DFT results

tetragonal Sr2CoMnO5 (space group P4/mmm) by DFT (PBE) => calculated band gap 0.0 eV
RbGaTe2 (space group P63/mmc) by r2SCAN meta-GGA => volume 33 Å³/atom
hcp In by optB88-vdW (remark: doubtful: it includes the strain energy of another functional's geometry) => energy relative to the bcc structure -5.12 meV/atom
chalcopyrite MgSiAs2 (space group I-42d) by HSE06@PBE => calculated band gap 1.7 eV; vs measured: optical gap 1.83 eV (at an unstated temperature)
Cs2CoSe2 (space group Ibam), -0.8% biaxial strain in the (100) plane by PET-OMat-S (machine-learned potential) (remark: not the ground state) => energy relative to the unstrained cell 0.471 meV/atom, mean in-plane stress, positive in tension -0.269 GPa
hcp Ir (space group P63/mmc) by DFT (PBEsol) (remark: without LO-TO splitting) => highest zone-center phonon frequency 207 cm-1
monoclinic Zn2CdGa2GeO8 (space group Cm), -1% strain applied along the [010] axis by HSE06@PBE => calculated band gap 2.2 eV
tetragonal Pb2CoZnS4 (space group P4/mmm) by DFT-LDA (remark: doubtful) => net magnetic moment 0.2 μB/atom
rhombohedral BiFe2AlO6 (space group R3), under biaxial strain of -1.6% in the (0001) plane by DFT (PBE) => lattice constant a 5.173 Å, lattice constant c 14.38 Å, density 6.629 g/cm³, mean distance to the nearest neighbour 1.970 Å, shortest distance from Al to its first shell of neighbours 1.946 Å, longest distance from Al to its first shell of neighbours 1.947 Å
orthorhombic InGaAsSb (space group Pmm2) by DFT (PBE) => volume 30 Å³/atom
GeSi2N4 (space group Pm), +3% uniaxial strain along [100] by GFN1-xTB (tight binding) => hole mass (harmonic mean over directions) 1.968 m_e, energy relative to the unstrained cell 5.307 meV/atom, uniaxial stress, positive in tension 4.990 GPa
perovskite KCoF3 by DFT (PBE) (remark: not the ground state) => net magnetic moment 0.6 μB/atom
trigonal PtAuNi2Si2 (space group P3m1), under biaxial strain of -1% in the (0001) plane by DFT (PBE) => density of states within about 0.2 eV of the Fermi level 0.376 states/eV per atom
tetragonal CdSn2ZnO4 (space group P4mm), pressure: 3 GPa by DFT-LDA => calculated band gap 0.3 eV
NbMoC2 (space group Pmm2), -0.5% biaxial strain in the (001) plane by CHGNet 0.3.0 (machine-learned potential) => volume 11 Å³/atom
trigonal Sr2ZrPbS6 (space group P-3m1), pressure: 4.5 GPa by DFT (PBEsol) => lattice constant a 6.557 Å, lattice constant c 5.906 Å, density 5.028 g/cm³, mean distance to the nearest neighbour 2.697 Å
orthorhombic Ge2Si3 (space group Imm2), +1% [001] uniaxial strain, lateral dimensions fixed by GFN1-xTB (tight binding) => calculated smallest direct gap 0.266 eV
tetragonal HfZrN2 (space group P4/mmm) by SCAN => density of states within about 0.2 eV of the Fermi level 0.294 states/eV per atom, mean Fermi velocity 10.66 10⁵ m/s
tetragonal RuNiPt2 (space group P4/mmm) by DFT (PBEsol) => density of states within about 0.2 eV of the Fermi level 1.541 states/eV per atom, mean Fermi velocity 2.961 10⁵ m/s, Drude plasma energy (mean over directions) 6.913 eV, Drude plasma energy (in the basal plane) 6.979 eV, Drude plasma energy (along c) 6.777 eV, resistivity times mean free path, ρλ (mean over directions) 4.673 10⁻¹⁶ Ω m²
monoclinic BaZnOSe (space group Pm), under biaxial strain of +3% in the (001) plane by DFT (PBE) => volume 24 Å³/atom
trigonal Li3LaBi2 (space group P-3m1), under biaxial strain of +1% in the (0001) plane by PET-OMat-S (machine-learned potential) => energy relative to the unstrained cell 1.225 meV/atom, mean in-plane stress, positive in tension 0.779 GPa
monoclinic Zn2ZrTiO6 (space group C2/m), under biaxial strain of -1% in the (001) plane by DFT (PBE) => mean electron effective mass 1.23 m_e
NiZn3 (space group Pm-3m), on the lattice of NiPt3 by DFT (PBEsol) => mean distance to the nearest neighbour 2.704 Å, mean distance from the Zn site to its 12 nearest neighbours 2.704 Å
VWO5 (space group I4mm), at 20 GPa by SevenNet-0 (machine-learned potential) => volume 14 Å³/atom